DFT results

MnPtSb [P4<sub>2</sub>/mmc, No. 131], copper at the manganese position, with 25% copper
functional: PBEsol
a: 4.222 Å
lattice parameter c: 6.593 Å
average distance from the dopant site to its 10 nearest neighbors: 2.930 Å
volumetric strain based on volume per atom: -1.252 %

NiAg [P-6m2], (11-20) surface, 5.4 Å film
functional: PBEsol
spin polarisation of the electronic states near the Fermi level: -70.76 %

HfPtSi2 [Pmn21], (100) surface, 8.2 Å film
functional: PBE
N(E) within ~0.2 eV of E<sub>F</sub>: 0.390 states/eV per atom

TiMo<sub>3</sub>Fe<sub>8</sub> [P3m1, No. 156]
functional: LDA
N(E) within ~0.4 eV of E<sub>F</sub>: 1.399 states/eV per atom

GaAl<sub>2</sub>BN<sub>4</sub> [Pm, No. 6], neutral gallium vacancy, vs. pure elements, 32 atoms/cell
functional: PET-OMat-S (machine-learned potential)
remark: doubtful: it includes the strain energy of another functional's geometry
energy of formation: 6.2 eV

BiInSe<sub>3</sub> [P2<sub>1</sub>/m, No. 11]
functional: PBE0@PBE
computed minimum direct band gap: 1.411 eV

Sn3Ge3P5N3 [P-6]
functional: PBE
remark: doubtful: it includes the strain energy of another functional's geometry
enthalpy of formation: 0.4 eV atom⁻¹

CrB-type CaSi(001) [Cmcm, No. 63], d<sub>slab</sub> = 3.9 Å
functional: r2SCAN+D3(BJ)
N(E) within ~0.2 eV of E<sub>F</sub>: 1.145 states/eV per atom

rock-salt NaBr [Fm-3m, No. 225]
functional: SevenNet-l3i5 (machine-learned potential)
atomic volume: 28 A^3/atom
experiment: volume 26.65 Å³/atom (305 K, diffraction)

Al<sub>5</sub>GaAs<sub>6</sub>(10-10) [P31m, No. 157], d<sub>slab</sub> = 12.1 Å
functional: PBEsol
valence band maximum below the vacuum level: 5.4 eV

CoCuAl<sub>2</sub> [P4/mmm, No. 123], neutral copper antisite on the aluminum site, simulation box of 32 atoms
functional: PBE
mean outward NN displacement Δr around the defect: -0.006 Å
maximum atomic displacement in the host lattice: 0.060 Å

Ni<sub>2</sub>Cu<sub>3</sub>(001) [C2/m, No. 12], d<sub>slab</sub> = 5.3 Å
functional: MACE-MPA-0 (machine-learned potential)
surface formation energy: 2.2 J m⁻²